DFT results

## Ge₃Si₃N₈ (P6̄)
PBE0@PBE results
theoretical maximum gap around the Fermi energy: 5.518 eV
theoretical occupied-unoccupied gap: 5.518 eV

## InAl₂P₂As (P3m1)
r2SCAN0 results
theoretical maximum gap around the Fermi energy: 3.141 eV
theoretical occupied-unoccupied gap: 3.141 eV

## HfSiC2 (P3m1), neutral Si-on-Hf antisite (site 2 of 3), 36-atom cell
PBEsol results
theoretical maximum gap around the Fermi energy: 0.858 eV
theoretical occupied-unoccupied gap: 0.858 eV

## WS2, neutral W-on-S antisite in a sheet, 36-atom cell
PBEsol results
theoretical maximum gap around the Fermi energy: 0.716 eV
theoretical occupied-unoccupied gap: 0.154 eV

## MgZn5O6 (P3m1), neutral O vacancy (site 6 of 6), 36-atom cell
PBEsol results
theoretical maximum gap around the Fermi energy: 0.488 eV
theoretical occupied-unoccupied gap: 0.488 eV

## InCu7O4 (C2/m), neutral In-on-Cu antisite (site 2 of 4), 36-atom cell
PBEsol results
theoretical maximum gap around the Fermi energy: 0.226 eV
theoretical occupied-unoccupied gap: 0.226 eV

## Cs₂NaAlCl₆ (Fm3̄m)
PBE+D3 results
theoretical maximum gap around the Fermi energy: 3.813 eV
theoretical occupied-unoccupied gap: 3.813 eV

## Rb₂SnBr₃Cl₃ (Fmm2)
r²SCAN results
theoretical maximum gap around the Fermi energy: 2.256 eV
theoretical occupied-unoccupied gap: 2.105 eV
lab value: Rb2SnBr3Cl3 (alloy, Fm-3m): optical gap 3.14 eV (diffuse reflectance)